Computed values

Q: What does r²SCAN give for AgNiSe2 (P63/mmc)?
A: The bare plasma frequency ωpl is 2.52 eV, the root-mean-square Fermi velocity is 3.26 ×10⁵ m/s, the ρλ is 32.6 ×10⁻¹⁶ Ω m², the plasma frequency along the direction where it is lowest is 0.43 eV, the plasma frequency along the direction where it is highest is 3.07 eV and the resistivity–mean free path product along the best axis is 22.1 ×10⁻¹⁶ Ω m².

Task: estimate the r2SCAN+rVV10 result for monoclinic Y₄SbTe₂S (P2/m).
Answer: mean Bader basin volume V_Bader of Y 16.8 Å^3, mean Bader basin volume V_Bader of Sb 39.6 Å^3, mean Bader basin volume V_Bader of Te 40.5 Å^3 and mean Bader basin volume V_Bader of S 29.3 Å^3

Task: estimate the r²SCAN result for tetragonal CrCo₂Ni (P4/mmm).
Answer: Cr 3d partial density of states at the Fermi level per eV per Cr atom 0.51, Co 3d partial density of states at the Fermi level per eV per Co atom 0.85 and Ni 3d partial density of states at the Fermi level per eV per Ni atom 0.30

Q: What does r²SCAN give for monoclinic BaIn₂O₄ (P2₁/c)?
A: The C44 is 54.1 GPa, the C55 is 30.3 GPa, the C66 is 35.0 GPa, the C15 is -0.1 GPa, the C25 is 9.8 GPa and the C35 is 8.9 GPa.

Q: What does r2SCAN+rVV10 give for KBa2PaS5 (Immm)?
A: The conduction-band effective mass is 4.20 m_0.

Task: estimate the r²SCAN result for cubic VMnRuGe (F4̄3m).
Answer: interband ε2 at 3 eV 36 and interband ε2 at 5 eV 11

Q: What does r2SCAN+rVV10 give for monoclinic CsAuSiS₃ (C2/m)?
A: The mh* along b is 1.0 m_0, the hole mass 3° off [101̄] is 1.1 m_0 and the hole effective mass mh* at 21° from the (001) normal is 1.2 m_0.

Task: estimate the r²SCAN result for orthorhombic Sc₅CoPd₂ (Pbam).
Answer: largest sphere-integrated spin magnetisation 1.25 Bohr magnetons, splitting between spin-up and spin-down bands averaged over the top 1 eV of filled states 0.039 eV, mean spin-splitting energy over the first 1 eV of the unoccupied bands 0.024 eV, maximum current spin polarization 22 % and energy of the most stable non-altermagnetic spin configuration with respect to the most stable altermagnetic one -0.9 meV per magnetic atom

Q: What does r2SCAN+rVV10 give for monoclinic CaAu₂Sb₂ (P2₁/m)?
A: The dNN(Au–Sb) is 2.65 Å and the dNN(Ca–Au) is 3.00 Å.

Task: estimate the r2SCAN shifted to the HSE06 gap result for La2AgP2O (C2/m).
Answer: computed E_onset − Eg 0.40 eV, direct absorption onset at α = 10 μm⁻¹ 1.97 eV, linear absorption coefficient (direct transitions, 589 nm) 18 per μm and limiting efficiency of a 0.5-micrometre-thick solar cell based on the direct absorption spectrum 14.8 %

Q: What does r2SCAN + spin-orbit coupling give for tetragonal RbInS₂ (I4/mcm)?
A: The valence-band spin-splitting energy is 0.00 meV, the spin-splitting coefficient αVB is 0.00 eV Å, the conduction-band spin splitting is 0.00 meV and the CB spin-splitting coefficient α is 0.00 eV Å.

Task: estimate the r2SCAN shifted to the HSE06 gap result for tetragonal Cs₂ScF₅ (P4/mmm).
Answer: n∞ 1.45, high-frequency relative permittivity 2.11, n(589 nm) 1.46, birefringence in the long-wavelength limit 0.014, birefringence at 589 nm 0.015 and Abbe value 78

Q: What does r²SCAN give for hexagonal LaMgSn (P6₃/mmc)?
A: The volume-specific absorption cross-section σ_abs/V of a small sphere in H₂O (400–700 nm) is 14 μm²/μm³ and the volume-specific absorption cross-section σ_abs/V of a small sphere in H₂O (700–1350 nm) is 4.0 μm²/μm³.

Q: What does r2SCAN+rVV10 give for monoclinic mercuric peroxide (C2/m)?
A: The mean Bader effective charge QB of Hg is 1.04 e and the mean Bader effective charge QB of O is -0.52 e.

Task: estimate the HSE result for orthorhombic lanthanum yttrium sulfide (Pnma).
Answer: computed Eg^dir 1.62 eV and computed energy gap including spin-orbit interaction 1.61 eV
Experiment gives LaYS3 (P21/m) a band gap of 2.0 eV (at an unstated temperature).

Task: estimate the r2SCAN+rVV10 result for trigonal CsInBiH (P3m1).
Answer: mean atomic volume 32.6 Å3/atom